Computed values

With DFT-PBE, we obtain for CaPbRu2O6 (Imm2, No. 44) a calculated band gap of 0.00 eV.
Calculations on Mg2Hg2SeTe3 (Cm, No. 8) with DFT-PBE (remark: doubtful: the gap is so narrow that the bands may be inverted) yield a mean electron effective mass of 0.04 m_e.
With WC, we obtain for a sheet of PbHgBr4 (on the lattice of CdHgBr4) an electron affinity of 4.50 eV.
With DFT-PBE, we obtain for Ta5TiC6 (C2/m, No. 12) ((001) biaxial strain, ε_∥ = +2.4%, ε_⊥ = 0) a density of states within about 0.4 eV of the Fermi level of 0.318 states/eV per atom.
With HSE06@PBE, we obtain for Zr3N2O3 (Cmc21, No. 36) (biaxially strained by +2% in the (100) plane) a calculated band gap of 4.30 eV.
Calculations on Cs2SnPCl (P-6m2, No. 187) (in the Cs2TiPCl lattice) with DFT (LDA) (remark: doubtful) yield a density of states within about 0.2 eV of the Fermi level of 0.442 states/eV per atom.
Calculations on TiO2-II (Pbcn) (+3% biaxial strain in the (010) plane) with vdW-DF-cx yield a volume of 10.5 Å³/atom. When unstrained TiO2 (P42/mnm) is measured, the volume is 10.38 Å³/atom (diffraction).
Calculations on ScRuCd2 (Fm-3m, No. 225) with SevenNet-0 (machine-learned potential) yield a lowest optical phonon at the zone centre (negative if imaginary) of 42.16 cm⁻¹.
With DFT-PBE, we obtain for Zr4Co4Sb3As (P-43m, No. 215) (remark: without LO-TO splitting) a highest zone-center phonon frequency of 256 cm-1.
With PET-MAD-S 1.6 (machine-learned potential), we obtain for In2Ga2P3Sb (Pm) a shear modulus (Hill average) of 32.33 GPa, a Young's modulus (Hill average) of 82.49 GPa, a Poisson's ratio (Hill average) of 0.276, a Vickers hardness (empirical estimate) of 4.881 GPa, a longitudinal speed of sound in a polycrystal of 4.627 km/s and a transverse speed of sound in a polycrystal of 2.574 km/s.
Calculations on SrFe2P4O14 (P-1, No. 2) (nonmagnetic calculation) with SCAN (remark: doubtful: it includes the strain energy of another functional's geometry) yield an energy relative to the ferromagnetic start of 1428 meV per Fe atom.
Calculations on tungsten diselenide (R3m, No. 160) (in the WS2 lattice) with rVV10 yield a lowest optical phonon at the zone centre (negative if imaginary) of 176.6 cm⁻¹.
Calculations on CuAlTi2O6 (R3, No. 146) (biaxially strained by -2.25% in the (0001) plane) with rev-vdW-DF2 (remark: doubtful) yield a mean electron effective mass of 2.82 m_e.
Calculations on c-boron nitride with rev-vdW-DF2 yield a density of 3.468 g/cm³, a mean distance to the nearest neighbour of 1.569 Å, a lattice constant a of 3.622 Å and a shortest distance from B to another atom of 1.569 Å. Experimentally, it has a density of 3.49 g/cm³ (cubic, polycrystal, compact pressed at 2440 C, no residual graphitic BN, water immersion) and a = 3.616 Å (c-BN, 298 K, X-ray structural analysis).
Calculations on WGeSn (C2/m, No. 12) with BLYP yield a density of states within about 0.2 eV of the Fermi level of 0.351 states/eV per atom.
With PW91, we obtain for beta-pyrochlore CsW2O6 (biaxially strained by -4.5% in the (001) plane) a density of states within about 0.4 eV of the Fermi level of 0.479 states/eV per atom.